First-principles data

TaNi6Tl in #123 by r2SCAN (remark: without LO-TO splitting) => maximum zone-center phonon frequency (no LO-TO splitting) 255 1/cm
TiAl2 in P6222, on the lattice of TiSi2 by r2SCAN (remark: without LO-TO splitting) => maximum zone-center phonon frequency (no LO-TO splitting) 441 1/cm
ZrRu2Si in #225, P = 3 GPa by PBEsol (remark: without LO-TO splitting) => maximum zone-center phonon frequency (no LO-TO splitting) 267 1/cm
Ti2Hf5C7 in R3m by B3LYP (remark: without LO-TO splitting) => maximum zone-center phonon frequency (no LO-TO splitting) 757 1/cm
CaIrGaSi in R3m by PBEsol (remark: without LO-TO splitting) => maximum zone-center phonon frequency (no LO-TO splitting) 356 1/cm
Sc3Pd2Al3Si in #189 by PBEsol (remark: without LO-TO splitting) => maximum zone-center phonon frequency (no LO-TO splitting) 332 1/cm
Rh3Si in #123 by PBEsol (remark: without LO-TO splitting) => maximum zone-center phonon frequency (no LO-TO splitting) 373 1/cm
SrNbIr2Al in #119 by PBEsol (remark: without LO-TO splitting) => maximum zone-center phonon frequency (no LO-TO splitting) 309 1/cm
AuCdGaTe3 in #8 by GAM (remark: without LO-TO splitting) => maximum zone-center phonon frequency (no LO-TO splitting) 186 1/cm
AuMnO2 in #12, constrained to the AgMnO2 lattice by PBEsol (remark: without LO-TO splitting) => maximum zone-center phonon frequency (no LO-TO splitting) 590 1/cm
ordered Cs2Si0.5Ge0.5S3 in #8, P = 2 GPa by PET-MAD-S 1.6+D3(BJ) (machine-learned potential) (remark: without LO-TO splitting) => maximum zone-center phonon frequency (no LO-TO splitting) 587 1/cm
zinc-blende HgSe in F-43m, -1% uniaxial strain along [111] by PBEsol+D3(BJ) (remark: without LO-TO splitting) => maximum zone-center phonon frequency (no LO-TO splitting) 138 1/cm [expt.: unstrained HgSe (F-43m): highest zone-centre phonon = 133 cm⁻¹ (90 K, Raman scattering)]
MgTiSiO5 in #9 by r2SCAN (remark: without LO-TO splitting) => maximum zone-center phonon frequency (no LO-TO splitting) 1009 1/cm
ordered Si0.1Ge0.9 in #119 by PET-OMAD-S (machine-learned potential) (remark: without LO-TO splitting) => maximum zone-center phonon frequency (no LO-TO splitting) 380 1/cm
Ta2Se in #129, ε = +2.4% along [100], all other strain components zero by rVV10 (remark: without LO-TO splitting) => maximum zone-center phonon frequency (no LO-TO splitting) 205 1/cm
MoSiGe in P3212 by r2SCAN (remark: without LO-TO splitting) => maximum zone-center phonon frequency (no LO-TO splitting) 356 1/cm
In4Cu4BiSb3 in #215 by MACE-MPA-0 (machine-learned potential) (remark: without LO-TO splitting) => maximum zone-center phonon frequency (no LO-TO splitting) 125 1/cm
Cs3Au2Br in #71, P = 1 GPa by r2SCAN (remark: without LO-TO splitting) => maximum zone-center phonon frequency (no LO-TO splitting) 93 1/cm
Ge2Sn7C in #160 by PBEsol (remark: without LO-TO splitting) => maximum zone-center phonon frequency (no LO-TO splitting) 515 1/cm
ordered Hg0.75Cd0.25S0.5Se0.5 in #35 by r2SCAN (remark: without LO-TO splitting) => maximum zone-center phonon frequency (no LO-TO splitting) 261 1/cm
trichloroborane in #176 by vdW-DF3-opt2 (remark: without LO-TO splitting) => maximum zone-center phonon frequency (no LO-TO splitting) 900 1/cm
GaAl2NP2 in #156, under biaxial strain of -0.5% in the (0001) plane by PBEsol (remark: without LO-TO splitting) => maximum zone-center phonon frequency (no LO-TO splitting) 575 1/cm
IrPt2Ni in Pmmm by HSE06 (remark: doubtful; without LO-TO splitting) => maximum zone-center phonon frequency (no LO-TO splitting) 209 1/cm
AuAg3 in #139, under biaxial strain of -2% in the (001) plane by MACE-MPA-0 (machine-learned potential) (remark: without LO-TO splitting) => maximum zone-center phonon frequency (no LO-TO splitting) 144 1/cm